Simulation summary

When marcasite iron ditelluride (Pnnm) is calculated with LDA, the V/N is 20.5 A^3/atom. When FeTe2 (Pnnm) is measured, the volume is 21.44 Å³/atom (diffraction). When SrAgCoAs2 (P4/nmm) is calculated with PET-OMat-S (machine-learned potential), the V/N is 19.4 A^3/atom. When NiCuAl (P3m1) is calculated with EAM (force field) (remark: doubtful: it relaxed to a cell whose proportions differ from the given one's by over 8%), the V/N is 13.0 A^3/atom. When Ta2PdS6 (C2/m) is calculated with PBE+D3(BJ), the V/N is 18.7 A^3/atom. In the lab, it shows a volume of 19.25 Å³/atom (diffraction). When TiRuO4 (Cmmm) is calculated with PBE, the V/N is 10.8 A^3/atom. When hcp zinc (P63/mmc) is calculated with SevenNet-0 (machine-learned potential), the V/N is 15.5 A^3/atom. As measured, it has a volume of 15.21 Å³/atom (diffraction). We ran MACE-MPA-0 (machine-learned potential) on NbMn (R-3m) and found that its V/N is 15.2 A^3/atom. When CdI2-type MgI2 (P-3m1) is calculated with LDA, the V/N is 32.6 A^3/atom. Measurements on it find a volume of 34.18 Å³/atom (150 K, diffraction). When Na6AgAuO2 (Fm-3m) is calculated with PBEsol, the V/N is 19.1 A^3/atom. When ordered CdS0.75Te0.25 (Pmm2) is calculated with LDA, the V/N is 25.7 A^3/atom. We ran PBEsol on Sc3Ga5BAl3N12 (P31m) and found that its V/N is 11.3 A^3/atom. We ran r2SCAN+D4 on ordered Zn0.5Cd0.5Se (P-4m2) and found that its V/N is 24.1 A^3/atom.